Simulation summary

Measurements on SnO2 (P42/mnm) find a highest zone-centre phonon of 781 cm⁻¹ (Raman). PET-MAD-S 1.6 (machine-learned potential) predicts that tetragonal rutile SnO2 (remark: without LO-TO splitting) has a highest zone-center phonon of 760 cm-1.

GFN1-xTB (tight binding) predicts that In4AlP3As2 [#160] (under biaxial strain of -1.6% in the (0001) plane) has an energy relative to the unstrained cell of 4.644 meV/atom and a mean in-plane stress, positive in tension of -1.846 GPa.

PBEsol gives Fe2RuNi2 [#166] a density of 9.658 g/cm³, a mean distance to the nearest neighbour of 2.471 Å, a lattice constant a of 2.539 Å, a lattice constant c of 30.50 Å and a mean distance from the Ru site to its 12 nearest neighbours of 2.556 Å.

PBEsol predicts that CuIn5O8 [#216] has a density of states within about 0.4 eV of the Fermi level of 0.215 states/eV per atom.

PBEsol gives In2HfGeO7 [#8] a formation energy of -2.17 eV/atom.

PET-OMAD-S (machine-learned potential) gives HfZrTi2S8 [#12] a shear modulus (Hill average) of 29.01 GPa, a Young's modulus (Hill average) of 71.52 GPa, a Poisson's ratio (Hill average) of 0.233, a longitudinal speed of sound in a polycrystal of 4.444 km/s, a transverse speed of sound in a polycrystal of 2.622 km/s and an elastic Debye temperature of 316.6 K.

Experimentally, GeTe (Fm-3m) has a = 6 Å (cubic rock-salt) and a density of 6.14 g/cm³ (halite). PBE predicts that cubic GeTe [Fm-3m] has a lattice constant a of 6.000 Å, a density of 6.158 g/cm³ and a mean distance to the nearest neighbour of 3.000 Å.

r2SCAN gives Ge2SeCTe5 [P3m1] (remark: doubtful: it includes the strain energy of another functional's geometry) a formation energy of 0.54 eV/atom.

PBE gives Ni5Zn2Al3 [#123] (under biaxial strain of +1% in the (100) plane) a density of states within about 0.2 eV of the Fermi level of 0.500 states/eV per atom, an energy relative to the unstrained cell of 0.597 meV/atom and a mean in-plane stress, positive in tension of 1.049 GPa.

GFN1-xTB (tight binding) predicts that In2GaN3 [#156] (under biaxial strain of -1.5% in the (0001) plane) has an energy relative to the unstrained cell of 3.561 meV/atom and a mean in-plane stress, positive in tension of -2.315 GPa.

r2SCAN predicts that WC [#160] (under biaxial strain of -3.6% in the (0001) plane) has a density of states within about 0.2 eV of the Fermi level of 0.345 states/eV per atom and a mean Fermi velocity of 4.765 10⁵ m/s.

r2SCAN predicts that NbAs [#109] (remark: doubtful) has a shear modulus (Hill average) of 91.55 GPa, a Young's modulus (Hill average) of 233.2 GPa, an elastic constant C11 of 284.5 GPa, an elastic constant C12 of 152.7 GPa, an elastic constant C13 of 107.3 GPa and an elastic constant C33 of 252.6 GPa.

PET-MAD-S 1.6 (machine-learned potential) gives MgZn2O3 [#156] (under biaxial strain of +0.75% in the (0001) plane) an energy relative to the unstrained cell of 1.090 meV/atom and a mean in-plane stress, positive in tension of 1.950 GPa.

PET-MAD-S 1.6 (machine-learned potential) gives Hg3SSeTe [#156] (in the Cd3SSeTe lattice) (remark: without LO-TO splitting) a highest zone-center phonon of 253 cm-1.

r2SCAN predicts that CuWS4 [P-1] has a density of 5.426 g/cm³, a mean distance to the nearest neighbour of 2.234 Å, a lattice constant a of 5.557 Å, a lattice constant b of 5.908 Å, a lattice constant c of 7.314 Å and a mean distance from the S site to its first shell of neighbours of 2.330 Å.

When unstrained BaCl2 (α, Pnma) is measured, the refractive index is 1.73 (at 589 nm). PBE gives cubic BaCl2 (under uniaxial strain of +1.5% in the [001] direction, other dimensions fixed) a lowest optical phonon at the zone centre (negative if imaginary) of 110.0 cm⁻¹, a mean electronic relative permittivity of 2.868, a long-wavelength refractive index (mean over directions) of 1.694 and a birefringence (extraordinary less ordinary index) of 0.004.